Simulation summary

In experiments on ThTi2O6 (C2/m), the volume is 12.84 Å³/atom (diffraction). ThTi2O6 [C2/m] was studied in SevenNet-0 (machine-learned potential), where its V/N equals 13.2 Å3/atom. CsMnBiCl6 [P312] was studied in MACE-MPA-0 (machine-learned potential), where its V/N equals 37.0 Å3/atom. In the lab, HgPo (Fm-3m) shows a volume of 30.52 Å³/atom (diffraction). Within HSE06, HgPo [Fm-3m] is found to have a V/N of 30.2 Å3/atom. Within r2SCAN, CsKV2N4 [I-4m2] is found to have a V/N of 17.7 Å3/atom. K2Mg2AsBi [P4mm] was studied in PBEsol, where its V/N equals 29.6 Å3/atom. MgSn4Te5 [I4/m] was studied in PET-MAD-S 1.6 (machine-learned potential), where its V/N equals 31.4 Å3/atom. In experiments on Ba2SnO4 (I4/mmm), the volume is 16.17 Å³/atom (diffraction). Ba2SnO4 [Ama2] was studied in r2SCAN, where its V/N equals 19.4 Å3/atom. Cs2N3Br [P4/mbm] was studied in HSE06, where its V/N equals 28.7 Å3/atom.